DFT results

| Formula | Symmetry | Method | ΔHf [eV per atom] | measured |
|---|---|---|---|---|
| FeB-type thorium monosilicide | - | PBE0 | -0.84 | formation enthalpy = -128 kJ/mol (orthorhombic, 298 K) |
| alpha-sodium antimony disulfide | - | optB88-vdW | -0.78 | - |
| L12 trinickel aluminide | - | vdW-DF-cx | -0.44 | formation enthalpy = -37.5 kcal/mol (L1_2) |
| CsYZnSe3 | #63 | PBE0 | -1.64 | - |
| NaBaP3O9 | #19 | PBE+D3 | -2.46 | - |
| AuSe | C2/m | optB88-vdW | -0.08 | formation enthalpy = -7.9 kJ/mol, or -0.0409 eV/atom (monoclinic, 298 K) |
| alpha-MnAs | P63/mmc | MS2 | -0.34 | formation enthalpy = -57.7 kJ/mol, or -0.299 eV/atom (NiAs type, 298 K) |
| Co2MnGe | Fm-3m | BEEF-vdW, with its ensemble's spread | -0.24 | formation enthalpy = -0.328 eV per atom (give or take 0.031, at 298 K, by direct synthesis calorimetry) |